* Mg4Pt4GeSb3 (P-43m): r2SCAN+rVV10 density 9.10 g/cm³, signed distance to the hull of all other phases (positive above) 26 meV per atom, crystal binding energy relative to isolated atoms 4.39 eV per atom, electronic DOS g(EF) 0.33 per eV per atom
* ordered ReSe0.5S1.5 (P-1): vdW-DF-cx net magnetization 0.0 μB/atom
* BiGeTe3 (Cmc21), temperature: 900, bands: hse06, carriers: holes, doping: 19: perturbation theory (r2SCAN) electronic dielectric constant supplied to AMSET 13.7
* FeB2 (iron diboride) (Pmmn): DFT (PBEsol) volume per atom 7 Å^3/atom [experiment: FeB2 (P6/mmm): volume 8.12 Å³/atom (diffraction)]
* Zr2V2C3 (C2/m), (201) facet: r2SCAN meta-GGA surface energy σ 2.4 J m⁻²
* WS2 (tungsten disulphide) (P63/mmc): r2SCAN meta-GGA EPC constant λ at a p-type doping level of 0.1 holes/atom (r2SCAN) 0.42, Allen–Dynes log-average phonon frequency (0.1 holes/atom, r2SCAN) 19.5 meV, superconducting critical temperature Tc at a hole doping of 0.1 per atom (anisotropic theory, r2SCAN) 1.3 K, SC transition temperature (r2SCAN, hole-doped, 0.1 h⁺/atom) 1.1 K [experiment: WS2 (2M): superconducting temperature 8.8 K]
* Dy2Ni3P3O (P4/nmm): r2SCAN, with independent particles thin-film extinction coefficient (k) at λ = 193 nm 1.32, refractive index n of the film at 193 nm 2.24
* CuBeGaSe3 (Cm): Boltzmann equation in r2SCAN wave-like tunneling fraction of the lattice thermal conductivity at 300 K from the Boltzmann transport equation with r2SCAN 0.65 %, r2SCAN Boltzmann-transport lattice thermal conductivity anisotropy (highest/lowest direction) at 300 K 1.31, minimum over directions of the lattice thermal conductivity κl at 300 K from r2SCAN Boltzmann transport 9.31 W/mK, mean relative spectral width of the phonon modes at 300 K from Boltzmann transport theory at the r²SCAN level 1.24 %, Tr(κL)/3 at 300 K from DFT (r2SCAN) and the Boltzmann transport equation 10.68 W/mK